Simulation summary

Na2ZnH4 [I-4, no. 82] / DFT-r2SCAN / V/N: 15.5 Å^3/atom
OsIn2Ga [P4_2/mnm, no. 136] / DFT-PBE / V/N: 21.8 Å^3/atom
CaPt3O6 [Cmmm, no. 65] / DFT-r2SCAN / V/N: 11.9 Å^3/atom
silver indium sulfide [R-3m, no. 166] / r2SCAN+rVV10 / V/N: 19.6 Å^3/atom; vs measured: volume = 19.76 Å³/atom (diffraction)
YLF [I4_1/a, no. 88] / DFT-HSE06 / V/N: 12.0 Å^3/atom; vs measured: volume = 11.93 Å³/atom (diffraction)
Cs2HgCoCl6 [I4/mmm, no. 139] / r2SCAN+rVV10 / V/N: 27.1 Å^3/atom
NiTi3S6 [R-3] / DFT-PBE / V/N: 17.0 Å^3/atom; vs measured: volume = 16.95 Å³/atom (diffraction)
LuScB8 [Cmmm, no. 65] / DFT-r2SCAN / V/N: 9.6 Å^3/atom
KSnS2 [C2/m] / DFT-r2SCAN / V/N: 25.6 Å^3/atom; vs measured: KSnS2 (R-3m): volume = 24.89 Å³/atom (diffraction)
NaLa2CoO6 [P2_1/c, no. 14] / DFT-PBE / V/N: 12.8 Å^3/atom
K4CuInTe4 [I222, no. 23] / r2SCAN+rVV10 / V/N: 35.8 Å^3/atom
MgPd2Si2 [I4/mmm, no. 139] / DFT-r2SCAN / V/N: 16.3 Å^3/atom
Be2MnF6 [C2] / DFT-PBE / V/N: 17.4 Å^3/atom
Li8Bi2O7 [Cm, no. 8] / DFT-r2SCAN / V/N: 11.9 Å^3/atom
KAg8Mn4Cl24 [C2/m, no. 12] / r2SCAN+U+rVV10 / V/N: 24.7 Å^3/atom
LiTa(BO3)2 [R-3, no. 148] / DFT-HSE06 / V/N: 10.0 Å^3/atom
MgCoSi2O6 [C2/c] / r2SCAN+U / V/N: 10.2 Å^3/atom
U2Ru2Sn [P4/mbm, no. 127] / DFT-PBEsol / V/N: 19.2 Å^3/atom
Hf2BrCl5 [Amm2, no. 38] / r2SCAN+rVV10 / V/N: 26.7 Å^3/atom
Li4In [I4/m, no. 87] / DFT-r2SCAN / V/N: 18.8 Å^3/atom
YPdSb [P6_3mc, no. 186] / DFT-r2SCAN / V/N: 22.5 Å^3/atom
Sr3Mn3W2O12 [P1, no. 1] / r2SCAN+U / V/N: 12.6 Å^3/atom
CsAu [P63/mmc] / DFT-PBE / V/N: 52.9 Å^3/atom; vs measured: CsAu (Pm-3m): volume = 38.71 Å³/atom (diffraction)
(NH4)2CoCl6 [I4/m, no. 87] / r2SCAN+rVV10 / V/N: 13.0 Å^3/atom
Ti2Ni2In [P4/mbm, no. 127] / DFT-PBE / V/N: 15.1 Å^3/atom
MnSiB [Pmn2_1, no. 31] / DFT-PBE / V/N: 10.5 Å^3/atom
PbCu2Pd4O8 [I4/mmm, no. 139] / DFT-r2SCAN / V/N: 14.2 Å^3/atom
KSrI3 [Cmcm, no. 63] / r2SCAN+rVV10 / V/N: 42.6 Å^3/atom
SrIr3B2 [P6/mmm, no. 191] / DFT-r2SCAN / V/N: 13.7 Å^3/atom
HfBr3 [P63/mcm] / r2SCAN+rVV10 / V/N: 29.9 Å^3/atom
YIrSn [P-62m], no spin / DFT-r2SCAN / V/N: 21.1 Å^3/atom
Ba2LaSbO6 [R-3] / DFT-r2SCAN / V/N: 16.2 Å^3/atom